marcasite-type RuP₂ (Pnnm) | PET-MAD-S 1.6 (machine-learned potential) | bulk modulus 135 GPa
TiSi (Cmmm), +3% biaxial strain in (001), no Poisson relaxation | PBE | density of states within about 0.2 eV of the Fermi level 0.643 states/eV per atom | energy relative to the unstrained cell 17.93 meV/atom | mean in-plane stress, positive in tension 7.346 GPa
SbI₃Cl₈ (P-1), -0.5% [100] uniaxial strain | PBE+D3(BJ) | lattice constant a 7.071 Å | lattice constant b 7.131 Å | lattice constant c 7.703 Å | density 3.421 g/cm³ | mean distance to the nearest neighbour 2.448 Å | shortest distance from I to its first shell of neighbours 2.386 Å [experiment: SbI3Cl8 (P-1): a = 7.09 Å (single crystal, single-crystal X-ray diffraction, on the paper's own axes)]
corundum V2O3 (R-3c), -2.4% uniaxial strain along [0001] | PBEsol (remark: doubtful) | density of states within about 0.2 eV of the Fermi level 0.341 states/eV per atom | spin polarisation near the Fermi level 44.93 %
Cu3AsS4 (Pmn21), -0.8% biaxial strain in the (001) plane | r2SCAN | energy relative to the unstrained cell 1.490 meV/atom | mean in-plane stress, positive in tension -1.393 GPa
MgCdS₂ (R-3m), -1.6% [11-20] uniaxial strain | PBE+D4 (remark: doubtful) | mean electron mass 0.29 electron masses
Rb2OsCl3Br3 (Fmm2) | PBEsol | computed band gap 0.00 eV
NaLiSb₂Se₄ (Pmm2) | r2SCAN | computed band gap 0.34 eV
Mg₄GeSiO₈ (P3m1), -0.8% [0001] uniaxial strain | PBEsol | lattice constant a 5.981 Å | lattice constant c 4.832 Å | density 3.615 g/cm³ | mean distance to the nearest neighbour 1.806 Å | shortest distance from Ge to its first shell of neighbours 1.725 Å | longest distance from Ge to its first shell of neighbours 1.788 Å
WSSe, atomically thin sheet | PBE | electron affinity 3.74 eV
Au₃Cu₂Ag₃ (P-4m2), ε_biax = -3% in the (001) plane | MACE-MPA-0 (machine-learned potential) | energy relative to the unstrained cell 10.15 meV/atom | mean in-plane stress, positive in tension -3.589 GPa
HfO2 (P42/nmc), +1.2% uniaxial strain along [001] | AM05 | volume 11.0 Å³ per atom [experiment: unstrained HfO2 (P21/c): volume = 11.53 Å³/atom (diffraction)]
θ-Al2O3 (C2/m), at 5 GPa | HSE06@PBE | computed band gap 6.61 eV [experiment: Al2O3 (θ, C2/m) at ambient pressure: band gap = 7.4 eV]
RbLiS (P6₃/mmc), constrained to the KLiS lattice | PET-OMAD-S+D3(BJ) (machine-learned potential) | elastic constant C44 35.91 GPa | Poisson's ratio (Hill average) 0.274 | longitudinal speed of sound in a polycrystal 4.926 km/s | transverse speed of sound in a polycrystal 2.749 km/s | elastic Debye temperature 331.5 K
HfTi₃N₄ (P4/mmm), +1% biaxial strain in (001), no Poisson relaxation | SevenNet-0 (machine-learned potential) | energy relative to the unstrained cell 4.758 meV/atom | mean in-plane stress, positive in tension 7.258 GPa
cubic BaTiO₃ (Pm-3m) | MACE-MPA-0+D3(BJ) (machine-learned potential) (remark: without LO-TO splitting) | top optical phonon 454 cm⁻¹ [experiment: BaTiO3 (P4mm): highest zone-centre phonon = 515 cm⁻¹ (single crystal, Raman)]
In₃P₂Sb (C222₁) | PET-MAD-S 1.6 (machine-learned potential) | energy of formation -0.29 eV per atom
CuPt-ordered In₂AsSb, ε_biax = +0.8% in the (11-20) plane | PBEsol (remark: doubtful) | density of states within about 0.2 eV of the Fermi level 0.037 states/eV per atom
PdPtSe₂S₂, atomically thin sheet, uniaxial strain of +1.5% parallel to the shortest primitive vector | SCAN | ionization potential 5.55 eV
zinc-blende CdSe | GW (G₀W₀@PBE) | computed smallest direct gap 1.117 eV [experiment: band gap = 1.7 eV (sphalerite, 300 K, direct)]
ScSbSeTe₂ (R3m), ε_biax = -3% in the (0001) plane | LDA | energy relative to the unstrained cell 15.31 meV/atom | mean in-plane stress, positive in tension -3.071 GPa
MgZnO₂ (P4/mmm), ε_biax = -1.5% in the (001) plane | PET-OMat-S+D3(BJ) (machine-learned potential) | lowest optical phonon at the zone centre (negative if imaginary) 190.8 cm⁻¹
rock-salt HfC (Fm-3m) | WC | density of states within about 0.2 eV of the Fermi level 0.143 states/eV per atom
Ni₂CuSn (Amm2), at a pressure of 3 GPa | r2SCAN | computed band gap 0.00 eV
beta-AuMn | PBE (remark: not the ground state) | elastic constant C12 107.4 GPa | elastic constant C44 66.92 GPa | largest spin moment on one atom 3.964 μB | Poisson's ratio (Hill average) 0.359 | longitudinal speed of sound in a polycrystal 3.621 km/s | transverse speed of sound in a polycrystal 1.697 km/s [experiment: AuMn (body-centred tetragonal, c/a < 1, P4/mmm): ordered moment = 4.2 μB (for Mn)]
Ga₃SbS₄ (I4/mmm), ε_biax = -1.5% in the (001) plane | PBE | volume 20.0 Å³ per atom
LiCu₃O₂ (R-3m) | PBEsol (remark: doubtful) | mean electronic relative permittivity 7.293 | long-wavelength refractive index (mean over directions) 2.701
MgCd₃Te₄ (P3m1), +2% [11-20] uniaxial strain | PBE | energy relative to the unstrained cell 1.490 meV/atom | uniaxial stress, positive in tension 0.707 GPa
FePtNi₆ (P4/mmm) | PBE | energy of formation -0.07 eV per atom
Ge₃Si₃N₈ (Pm), ε_biax = -1.5% in the (001) plane | r2SCAN | energy relative to the unstrained cell 7.172 meV/atom | mean in-plane stress, positive in tension -6.685 GPa
Ge₅Sn (P3m1) | LAK | energy of formation 0.05 eV per atom
Ca₂Fe₇P₄ (Pmn2₁) | PBE | computed gap between filled and empty bands at the mesh's k-points, which can be wider than the band gap (0 if under 0.1 eV) 0.00 eV